First-principles data

Ca2AgIn (space group P4/mmm, no. 123); OFR2; cell volume per atom: 25.9 A^3/atom
AgCuGa2O4 (space group P-6m2, no. 187); PBEsol+U; minimum optical phonon frequency ω_min at the Γ point (imaginary modes negative): 39.88 cm⁻¹; mean electronic dielectric constant ε_∞: 5.705; long-wavelength refractive index n_∞ averaged over polarisation directions: 2.389
rock-salt SrTe; PBEsol; frequency of the highest optical mode at Γ in the computed cell: 128.2 cm⁻¹
Pb3SiGe4 (space group Amm2, no. 38); PBEsol; mean density of states in a window of roughly ±0.2 eV centred on E_F: 0.198 states/eV per atom; Hill-averaged shear modulus G_H: 19.84 GPa; VRH-averaged elastic modulus E: 52.18 GPa; isotropic Poisson ratio (VRH): 0.315; polycrystalline longitudinal elastic wave velocity v_l: 3.289 km/s; S-wave velocity of the polycrystalline material: 1.710 km/s
InGa6As5Sb2 (space group Imm2, no. 44), (001)-plane biaxial strain: -1%; r²SCAN; cell volume per atom: 24.9 A^3/atom
rutile-type WO2; HSE06; cell volume per atom: 10.9 A^3/atom; vs lab value: WO2 (P21/c): volume = 11.09 Å³/atom (diffraction)
KRbLi2ZrTe4 (space group P2, no. 3); AM05 (remark: doubtful: it includes the strain energy of another functional's geometry); formation energy: -0.97 eV/atom
Ca3WO6 (space group C2/m), -1.5% uniaxial strain along [100]; PBEsol; cell volume per atom: 12.8 A^3/atom; vs lab value: unstrained Ca3WO6 (P21/c): volume = 12.91 Å³/atom (diffraction)